With PBEsol, we obtain for a sheet of 3R-MoS2 (R3m) (3 layers) (remark: doubtful) an ionization energy of 5.25 eV. When MoS2 (2H monolayer, P63/mmc) is measured, the ionisation energy is 6.02 eV (monolayer, UPS). With PBE, we obtain for a neutral Si vacancy (next to 1 Mo, 3 Nb, 9 Si and 1 Ti) in TiNb2MoSi8 (C222) (24-atom cell, from the pure elements) (remark: doubtful: it includes the strain energy of another functional's geometry) a ΔE_f of 1.77 eV. With PBE, we obtain for the L12-ordered Fe₃Pt (111) surface (6.5 Å thin film) a DOS within ~0.2 eV of E_F of 1.303 states/eV per atom, a spin polarization near the Fermi level of -75.81 % and a maximum site-projected spin moment of 2.866 μB. Calculations on a sheet of 2H graphite (C) (number of layers: 5) with LDA (remark: doubtful) yield a work function Φ of 4.67 eV. In experiments on C (graphene, P63/mmc), the work function is 4.5 eV (monolayer, UPS). Calculations on MnSTe (Pca2₁, No. 29) with HSE06 yield a calculated band-gap energy of 0.00 eV. Calculations on Br substituting for Se in a sheet of TiSSe (x_Br = 8.33%) with PBE (remark: doubtful) yield a work function Φ of 5.38 eV. Calculations on the Al₂O₃ (112̄0) surface (R3̄, No. 148) (7.3 Å thin film) with PBE yield an ionization energy of 7.26 eV. With PBE, we obtain for a (100) film of Ba2PdO3 (about 10 Å thick, with Pb for the outermost Ba) a DOS within ~0.2 eV of E_F of 0.266 states/eV per atom. With LDA, we obtain for a sheet of ordered SnSTe₀.₇₅Se₀.₂₅ a calculated band-gap energy of 0.00 eV. With PBE+D3(BJ), we obtain for a neutral Hf interstitial in 1T-HfSe2 (P-3m1) (27-atom cell) a maximum host-atom displacement of 0.083 Å. With PET-OMat-S (machine-learned potential), we obtain for Si₃Ge₂Sn (Cm, No. 8) an E_form of 0.10 eV per atom. With HSE06@PBE, we obtain for the (110) surface of ZrSiO4 (I41/amd) (7.0 Å film) an ionization energy of 9.05 eV.